{"compound": "CrMnO4", "space_group": "#63", "method": "DFT (r2SCAN)", "remark": "not the ground state", "magnetic moment [μB per atom]": 0.83, "experimental value": "Mn0.5Cr0.5O2 (alloy, orthorhombically distorted rutile, CaCl2 type, Pnnm): saturation moment per atom 0.107 μB"}
{"compound": "CrHfCN", "space_group": "#119", "system": "(1,1) superlattice", "method": "GAM", "magnetic moment [μB per atom]": 0.65}
{"compound": "AgRhCo", "space_group": "#25", "method": "DFT-PBEsol", "magnetic moment [μB per atom]": 0.81}
{"compound": "ZrMnZn3Cu", "space_group": "#160", "method": "DFT-PBEsol", "magnetic moment [μB per atom]": 0.33}
{"compound": "HfTiFe4Al2", "space_group": "#123", "system": "(1,1) superlattice", "method": "AM05", "magnetic moment [μB per atom]": 0.23}
{"compound": "LaAmI6", "space_group": "#174", "system": "(1,1) superlattice", "method": "hybrid DFT (HSE06)", "magnetic moment [μB per atom]": 0.75}
{"compound": "CuNi", "space_group": "#164", "system": "(4,4) superlattice", "method": "DFT (r2SCAN)", "magnetic moment [μB per atom]": 0.30}
{"compound": "CrHfN2", "space_group": "#141", "method": "r²SCAN+rVV10", "magnetic moment [μB per atom]": 0.70}
{"compound": "Fe6Sc2N", "space_group": "#123", "method": "DFT-PBEsol", "magnetic moment [μB per atom]": 1.05}
{"compound": "MnAg4ZnAl2", "space_group": "#123", "method": "DFT-PBEsol", "magnetic moment [μB per atom]": 0.44}
{"compound": "FeCoRuGe", "space_group": "#156", "system": "(3,3) superlattice", "method": "PBEsol+SOC", "magnetic moment [μB per atom]": 1.19, "experimental value": "FeCoRuGe (F-43m): saturation moment per atom 1.25 μB (5 K, isothermal magnetisation)"}
{"compound": "L21 MnCo2Ge", "method": "PBEsol+SOC", "magnetic moment [μB per atom]": 1.25, "experimental value": "saturation moment per atom 1.278 μB (saturation magnetisation)"}